First-principles data

zinc silicon nitride (space group P3m1, No. 156) (+0.5% [0001] uniaxial strain) was studied in PET-OMAD-S (machine-learned potential), where its atomic volume equals 10.5 Å^3/atom.

In the lab, CsBr (Pm-3m) shows a band gap of 7.3 eV. Within GW (G0W0@LDA), CsCl-type caesium bromide (space group Pm-3m, No. 221) is found to have a calculated band gap of 6.67 eV.

In3GaN4 (space group P-43m, No. 215) was studied in PET-OMat-S+D3(BJ) (machine-learned potential), where its atomic volume equals 14.6 Å^3/atom.

3C-metallic silver was studied in PW91, where its near-Fermi-level density of states (DOS, window half-width ≈ 0.2 eV) equals 0.275 states/eV per atom and its average Fermi velocity equals 13.91 10⁵ m/s.

ZrMoS5 (space group Pm, No. 6) (pressurized to 4 GPa) was studied in PBE, where its calculated band gap equals 0.00 eV.

HfTi3O8 (space group P-4m2) (+1% biaxial strain in the (100) plane) was studied in GW (G0W0@PBE), where its calculated band gap equals 3.73 eV.

Within PBEsol, In4AlN5 (space group C2/m, No. 12) is found to have an electron effective mass of 0.11 m_e.

Ge3Si3N8 (space group P-6, No. 174) (-0.5% [0001] uniaxial strain) was studied in PBEsol, where its unit cell dimension a equals 7.843 Å, its c-axis length equals 2.980 Å, its D_calc equals 4.333 g/cc, its mean distance to the closest neighbouring atom equals 1.764 Å, its d_min(N–first shell) equals 1.736 Å and its distance from nitrogen to the furthest atom in its first coordination sphere equals 1.856 Å.

Within r2SCAN, CaSrSn2Se6 (space group P4/mmm, No. 123) is found to have a calculated band gap of 0.00 eV.

Within PBE, RbNaH2O2 (space group Pm, No. 6) (biaxial ε_∥ = +2%, (001) plane) (remark: doubtful) is found to have a distance from rubidium to the furthest atom in its first coordination sphere of 3.604 Å.

Zn5SeTe4 (space group Imm2) (+0.75% biaxial strain in the (001) plane) was studied in PET-OMat-S+D3(BJ) (machine-learned potential), where its atomic volume equals 27.2 Å^3/atom.

Pb2OS (space group P-4m2, No. 115) was studied in LDA (remark: without LO-TO splitting), where its top zone-centre optical mode equals 244 cm⁻¹.